DFT results

With r2SCAN+rVV10, we obtain for NaBa2O [Cmme] a volume of 44.4 Å³ per atom.
With r2SCANh, we obtain for AgIr(SO4)2 [C2/m] a volume of 12.5 Å³ per atom.
With r2SCAN+U, we obtain for MgNiSi2O6 [C2/c] a volume of 10.0 Å³ per atom.
With r²SCAN, we obtain for PrGa4 [Imma] a volume of 20.0 Å³ per atom.
Calculations on Sr5Al9 [R-3m] with r²SCAN yield a volume of 25.2 Å³ per atom. Experimentally, Sr5Al9 (R-3m) has a volume of 25.47 Å³/atom (diffraction).
Calculations on CdZn7P8Se8S16 [C2] with r2SCAN+D4 yield a volume of 21.4 Å³ per atom.
Calculations on Tl2Cu2GeSe4 [Ibam] with r2SCAN+rVV10 yield a volume of 23.6 Å³ per atom.
With r²SCAN, we obtain for In2SeS2 [Cc] a volume of 27.4 Å³ per atom.
Calculations on LiAgO [I4/mmm] with HSE yield a volume of 13.3 Å³ per atom.
Calculations on LiBiBr4 [P2/c] with r²SCAN yield a volume of 30.4 Å³ per atom.
Calculations on Ge3Se4 [P212121] with r2SCAN+rVV10 yield a volume of 26.8 Å³ per atom.
Calculations on CaAg7Cd4Ge4S16 [P1] with r²SCAN yield a volume of 23.6 Å³ per atom.
With r²SCAN, we obtain for Pt31ZrS32 [Imm2] a volume of 18.8 Å³ per atom.
With r²SCAN, we obtain for Zr30GaSn18Si5 [R-3m] a volume of 21.3 Å³ per atom.
Calculations on Pd7Ag6 [R-3m] with r²SCAN yield a volume of 16.7 Å³ per atom.
Calculations on DyNiSn4 [Cmmm] with r²SCAN yield a volume of 23.1 Å³ per atom.
Calculations on alpha-NbO2 [I41/a] with HSE yield a volume of 11.6 Å³ per atom. In experiments on it, the volume is 11.71 Å³/atom (diffraction).
With vdW-DF-cx, we obtain for Sc2GeTe4 [C2/m] a volume of 28.9 Å³ per atom.
Calculations on HoNiHg [Cmcm] with r²SCAN yield a volume of 19.7 Å³ per atom.
Calculations on TiTeSe [P21/m] with r2SCAN+rVV10 yield a volume of 25.3 Å³ per atom.
With r²SCAN, we obtain for ErFe8Al4 [I4/mmm] a volume of 13.9 Å³ per atom.
Calculations on Tb5Ni2Bi [I4/mcm] with r²SCAN yield a volume of 24.9 Å³ per atom.
With r2SCAN+rVV10, we obtain for Ag18Bi5WSe18 [P1] a volume of 23.5 Å³ per atom.
Calculations on rocksalt YBi [Fm-3m] with r²SCAN yield a volume of 31.6 Å³ per atom.